DFT results

r2SCANh run on Na2O2 (sodium peroxide) (space group P-62m, #189) finished: calculated band gap = 3.59 eV
hybrid DFT (HSE06) run on Gd3Ga5O12 (space group Ia-3d) finished: calculated band gap = 5.17 eV; vs experiment: band gap = 5.7 eV (garnet, 298 K)
vdW-DF3-opt2 run on Re2C (space group P6_3/mmc, #194) finished: unit-cell edge length a = 2.849 Å, c lattice constant = 9.865 Å; vs experiment: a = 2.842, c = 9.858 Å (powder XRD)
AM05 run on HfAu2 (space group I4/mmm, #139) finished: unit-cell edge length a = 3.515 Å, c lattice constant = 8.665 Å; vs experiment: a = 3.527, c = 8.663 Å (MoSi2 type)
PBE+D3 run on Ni3S4 (trinickel tetrasulfide) (space group Fd-3m, #227) (remark: D3 may have made this false) finished: E_f = -0.47 eV per atom; vs experiment: formation enthalpy = -301.2 kJ/mol (298 K)
B3LYP run on B2 YIr (space group Pm-3m, #221) finished: site-resolved spin magnetic moment of Ir = 0.29 μ_B
MS2 run on KCu3S2 (space group C2/m, #12) finished: volume per atom = 17.5 Å³ per atom; vs experiment: volume = 18.23 Å³/atom (diffraction)
DD-r2SCANH with spin-orbit coupling run on α-sodium antimony disulfide, at the r2SCAN geometry finished: calculated band gap = 1.79 eV; vs experiment: optical gap = 1.73 eV (at room temperature, by diffuse reflectance, on a powder)